Within r2SCAN meta-GGA, SrZn2MgGa (I4mm, tetragonal) is found to have a ρ0 × λ (∥ c) of 14.12 10⁻¹⁶ Ω m².

ZrAgCuSn (F-43m, cubic) was studied in rev-vdW-DF2, where its D(E) averaged from about 0.2 eV below to about 0.2 eV above EF equals 0.484 states/eV per atom and its ⟨vF⟩ equals 4.283 10⁵ m/s.

Mg3ZnSTe3 (R3m) (on the lattice of Cd3ZnSTe3) was studied in B1WC, where its theoretical bandgap equals 2.14 eV.

Mo4Al3 (P6/mmm) was studied in PET-MAD-S 1.6 (machine-learned potential), where its cell volume per atom equals 14.9 Å³/atom.

MgTiO3 (Cmc21, orthorhombic) was studied in r2SCAN meta-GGA, where its ρ equals 3.873 g cm⁻³, its average nearest-neighbor distance equals 1.959 Å, its unit-cell parameter a equals 2.946 Å, its b equals 13.97 Å, its lattice constant c equals 5.006 Å and its mean Mg-site bond distance (CN = 4) equals 2.052 Å. Experiment gives MgTiO3 (geikielite, R-3) a density of 3.976 g/cm³ (single crystal, natural mineral, may contain a little Fe, specific gravity).

Within vdW-DF3-opt1, pyrite-type SiO2 (Pa-3, cubic) (at 3 GPa) is found to have a lowest zone-center optical phonon frequency (negative if imaginary) of 326.7 1/cm.

Within DFT (PBEsol), B8P3As4Sb (Pm, monoclinic) is found to have a formation energy per atom of -0.09 eV/atom.

Within r2SCAN meta-GGA, LiBaSb (P4/nmm, tetragonal) is found to have a cell volume per atom of 31.2 Å³/atom. In experiments on LiBaSb (P63/mmc), the volume is 31.22 Å³/atom (293 K, diffraction).